Computed values

Task: estimate the r2SCAN+D3(BJ) result for Cd₄SeTe₃ (No. 8).
Answer: theoretical direct gap E_g,dir 0.844 eV

Task: estimate the HSEsol result for the (11-20) surface of InAlAsSb (P3m1) (8.6 Å film).
Answer: theoretical E_g 1.79 eV

Q: What does DFT-PBEsol give for the Sb_Ti defect in ZrTiO₄ (No. 12) (1 in 6)?
A: The theoretical largest energy gap near the Fermi level is 2.968 eV and the theoretical highest occupied to lowest unoccupied eigenvalue gap is 0.000 eV.
In experiments on undoped ZrTiO4 (alloy, Pbcn), the band gap is 3.65 eV (diffuse reflectance at room temperature).

Q: What does DFT (r2SCAN) give for the (010) face of NiCu₅ (No. 12) (15.1 Å film) (remark: doubtful: it includes the strain energy of another functional's geometry)?
A: The specific surface energy is 1.86 J/m².

Task: estimate the DFT-PBEsol result for SnIrO4 (I41md).
Answer: G_H 84.80 GPa, E_VRH 227.1 GPa, elastic constant C11 441.2 GPa, elastic constant C12 48.68 GPa, elastic constant C13 174.2 GPa and elastic constant C33 477.9 GPa

Q: What does MS2 give for KZnBi (No. 129) (remark: doubtful: it includes the strain energy of another functional's geometry)?
A: The formation enthalpy is -0.23 eV per atom.

Q: What does DFT (r2SCAN) give for Bi substituting for Sn in SnGeTe2 (Pmn21) (25% Bi)?
A: The N(E) within ~0.4 eV of E_F is 0.199 states/eV per atom.

Task: estimate the HSE06@PBE result for a sheet of In2TeSe (Cm) (2 layers) (remark: doubtful).
Answer: ionization potential (IP) 5.51 eV